Computed values

r2SCAN meta-GGA gives the orthorhombic Fe4Mn(100) surface (space group #69) a surface energy γ of 1.99 J/m^2.
r²SCAN+rVV10 predicts that the inverse perovskite Sr3GeO(100) surface (space group #62) has a surface energy γ of 0.75 J/m^2.
HSE06+D3 gives wurtzite CdTe (space group #186) a volume of 33.5 Å³ per atom. When CdTe (F-43m) is measured, the volume is 34.01 Å³/atom (diffraction).
r2SCAN meta-GGA gives monoclinic Rh5Cr2 (space group #15) a maximum on-site magnetic moment of 2.69 μB, a magnetisation μ_0M of 0.00 T, an abs(P(E_F)) of 0.00 % and a min(E_non-FM) − E_FM of -107 meV per magnetic atom.
r2SCAN meta-GGA gives CrB-type MoB an enthalpy of formation of -0.52 eV atom⁻¹. Experiment gives MoB (phase not stated) a formation enthalpy of -88 kJ/mol.
HSE06 hybrid DFT gives tetragonal BaSiP2 (space group #122) a calculated VBM–CBM gap of 1.52 eV.
r2SCAN meta-GGA predicts that double perovskite MoMgBa2O6 has a density ρ of 6.14 g/cm3, a formation energy with respect to competing phases of -38 meV per atom and a cohesive energy per atom of 5.74 eV atom⁻¹.
HSE06 with spin-orbit coupling predicts that tetragonal BiAl2Sb (space group #122) has a difference between the direct and fundamental band gaps (HSE06+SOC) of 0.00 eV, a HSE06 band gap reduction due to spin-orbit coupling of 0.42 eV and an E_g (HSE06, no SOC) of 1.14 eV.
r2SCAN meta-GGA predicts that CaYRuH6 (space group F-43m) has an enthalpy of formation of -0.63 eV atom⁻¹.
HSE06, with r²SCAN's spin-orbit correction gives orthorhombic SnSr2 (space group #62) a calculated absorber band gap in the cell of 0.56 eV.
r²SCAN+rVV10 gives Ni(NH3)2C2O4 (space group C2/c) a modulus of rigidity (G) of 7 GPa and a Young's modulus (Y) of 21 GPa.
r2SCAN meta-GGA predicts that the rhombohedral CaBa2B6O12(0001) surface (space group #148) has a surface energy γ of 0.48 J/m^2.